Formula; Space group; Case; Functional; Remark; Result; experimental value
CuNi3O4; I4/mmm; -; r2SCAN+U; -; E_f -1.08 eV per atom; -
WSb2O8; Pc; -; DFT-HSE06; -; computed minimum direct energy gap 2.88 eV; -
ordered RbBr0.5Cl2.5; R-3m; -; r2SCAN+rVV10; -; E_f -1.28 eV per atom; -
HfCo7; P4/mmm; -; phonons alone in PBEsol, with the spins held in order, at 300 K; -; "ρ_ph(300 K) 13.51 micro-ohm cm; phonon-limited electron MFP at room temperature 20.0 nm"; -
Ta3As2Se; P-62m; -; r2SCAN+rVV10; -; mean atomic volume 17.3 A^3/atom; -
Ni2Be2Si; P-4c2; -; DFT-r2SCAN; -; mean atomic volume 10.5 A^3/atom; -
Be6SiO8; P-42m; -; DFT-r2SCAN; -; "elastic shear modulus 137 GPa; elastic modulus 333 GPa"; -
Zn4SbTe2I; I-42m; -; DFT-r2SCAN; -; mean atomic volume 29.7 A^3/atom; -
Pd5CdAs; P4/mmm; -; DFT-r2SCAN; -; computed bandgap energy 0.00 eV; -
CuCl2 (cupric chloride); Pnnm; -; DFT-r2SCAN; -; "density ρ 3.30 g/cm3; formation energy ΔE_cp relative to the most competing phases 6 meV per atom; E_coh per atom 2.91 eV per atom"; "CuCl2 (C2/m): cohesive energy = 192.4 kcal/mol, or 2.781 eV per atom (298 K); CuCl2 (phase not stated): density = 3.4 g/cm³ (monoclinic)"
ordered ZnIn0.5Ga0.5AsS; Pm; -; DFT-r2SCAN; -; "density ρ 4.88 g/cm3; formation energy ΔE_cp relative to the most competing phases 63 meV per atom; E_coh per atom 3.12 eV per atom"; -
Y5Si3; P6_3/mcm; -; DFT-r2SCAN; -; mean atomic volume 24.8 A^3/atom; -
Cd2NiO4; C2/m; -; r2SCAN+U; -; "density ρ 6.73 g/cm3; formation energy ΔE_cp relative to the most competing phases 87 meV per atom"; -
Cs2TiO3 (cesium metatitanate); Cmce; -; DFT-r2SCAN; -; incompressibility 30 GPa; -
FeAlO3; R-3; temperature: 300; Boltzmann equation in PET-OMat, on a structure that the potential relaxed and DFT didn't; -; "ratio of coherences' conductivity κ_C to total lattice thermal conductivity at room temperature (Boltzmann equation, machine-learned force field) 3.26 %; fraction of the scattering of heat-carrying phonons arising from four-phonon (4ph) processes at room temperature in a Boltzmann transport calculation with a machine learning interatomic potential (MLIP) 3.7 %; cutoff MFP giving half of the total lattice thermal conductivity at room temperature by the BTE with a machine-learned force field 45.0 nm; lattice thermal conductivity κ_a at room temperature (Boltzmann transport, ML potential) 13.96 W m-1 K-1; κ_L along b at room temperature (BTE, MLIP) 13.96 W m-1 K-1; c-axis lattice thermal conductivity at room temperature from the Boltzmann transport equation with a machine-learned potential 15.51 W m-1 K-1"; -
Ba2LaGaO5; P2_1/c; -; DFT-HSE06; -; "computed minimum direct energy gap 5.36 eV; computed energy gap including spin-orbit interaction 5.30 eV"; -
TlSe-type thallium indium ditelluride; -; -; r2SCAN+rVV10; -; incompressibility 27 GPa; bulk modulus = 19.4 GPa (tetragonal TlSe-type (B37), powder, high-pressure synchrotron XRD)
NaBiFeTaO6; R3; -; r2SCAN+U; -; "maximum atomic magnetic moment μ_max 3.99 μ_B; μ_0M 0.00 T; energy gain of the FM state over the most stable alternative spin configuration -16 meV per magnetic atom"; -
LiTaO2; P6_3/mmc; -; DFT-HSE06; -; computed bandgap energy 2.71 eV; -
LaTmSc2O6; Pmc2_1; -; a fit to the RPA's screening (on r2SCAN's bands); -; inverse screening length 1.45 Å⁻¹; -
K2PbUO6; Fm-3m; temperature: 900, bands: hse06, carriers: electrons, doping: 19; AMSET without the carriers' screening of phonons (r2SCAN's bands fitted to HSE06's, with spin-orbit coupling); -; "AMSET-predicted Seebeck coefficient α at 900 K for 10¹⁹ cm⁻³ electron doping -596 uV/K; peak n-type thermoelectric power factor S²σ at 900 K from AMSET 2.3 μW/(cm K²); AMSET power factor at 900 K and optimal electron doping along the most favourable axis 2.3 μW/(cm K²); thermoelectric power factor (PF) anisotropy ratio, best/worst axis, with electron doping optimised for the best axis (AMSET, T = 900 K) 1.0; peak n-type ZT at 900 K with an assumed lattice thermal conductivity 0.20"; -
Zr5BSb3; P6_3/mcm; -; DFT-PBEsol; -; intrinsic resistivity at 300 K 34.1 micro-ohm cm; -
AgCuSb2Se4; P-1; -; DFT-r2SCAN; -; "elastic shear modulus 13 GPa; elastic modulus 34 GPa"; -
NbSiB; Cmcm; -; DFT-PBEsol; -; intrinsic resistivity at 300 K 9.1 micro-ohm cm; -
Be7SiN6; Pmm2; (010)-oriented surface; DFT-r2SCAN; may be polar; specific surface energy 2.98 J m-2; -
Cs2CaSnCl6; P4; start: r²SCAN; GW (G0W0@r2SCAN); -; computed bandgap energy 4.63 eV; -
Hf4C3N; R-3m; spin-orbit: if heavy; the Boltzmann equation for a metal (on r2SCAN's electron-phonon coupling, with PBEsol's spin-orbit correction); -; "phonon-limited electrical resistivity at room temperature (r2SCAN, including any spin-orbit correction) 13.52 micro-ohm cm; phonon-limited resistivity along the most conductive direction at room temperature 11.33 micro-ohm cm; maximum-to-minimum directional resistivity ratio 1.95; electronic mean free path ℓ at room temperature from r²SCAN, with any spin–orbit coupling correction included 16.1 nm; electron transport relaxation time τ_tr at room temperature (Drude model, r2SCAN, incl. any SOC correction) 16.6 fs; r2SCAN resistivity of a square wire of width 8 nm at room temperature, including any spin-orbit correction 32.4 micro-ohm cm"; -
CrGeO3; P-31m; -; DFT-HSE06; -; computed minimum direct energy gap 4.70 eV; -
TlTaS3; Pnma; temperature: 600, bands: hse06, carriers: electrons, doping: 19; strained cells' stresses (r2SCAN+rVV10); -; longitudinal modulus used as AMSET input 67 GPa; -
Na3Zr4Se7; C2/m; -; DFT-r2SCAN; -; "elastic shear modulus 30 GPa; elastic modulus 78 GPa"; -
LiMo2O6; R3; -; r2SCAN+rVV10; -; net magnetization 0.00 μ_B/atom; -
Ag5Zn3Al3; P3m1; -; DFT-r2SCAN; -; "density ρ 7.49 g/cm3; E_coh per atom 2.70 eV per atom; total density of states (TDOS) at E_F 0.192 per eV per atom"; -